Rb₂RhCl₄F [P4/mmm, tetragonal]
functional: HSE
computed band gap: 2.17 eV

ZnWO2Cl4 [Cm]
functional: optB86b-vdW
computed band gap: 1.65 eV

chalcopyrite ZnSnAs₂
functional: HSE
computed band gap: 0.69 eV
experiment: band gap 0.7 eV (polycrystal, thermal gap from Arrhenius slope of high-temperature conductivity)

Li₃MoO₄(OH) [Cc, monoclinic]
functional: r2SCAN+rVV10
computed band gap: 3.06 eV

GaSbO₄ [Cmmm, orthorhombic]
functional: HSE
computed band gap: 3.12 eV

GeF₂ [P2₁2₁2₁, orthorhombic]
functional: DD-r2SCANH with spin-orbit coupling
computed band gap: 6.87 eV

α-B₂O₃ [P3₁21, trigonal]
functional: HSE
computed band gap: 8.39 eV
experiment: band gap 9.0 eV (α, hexagonal)

BaSrPb intermetallic [Pnma, orthorhombic]
functional: HSE
computed band gap: 0.46 eV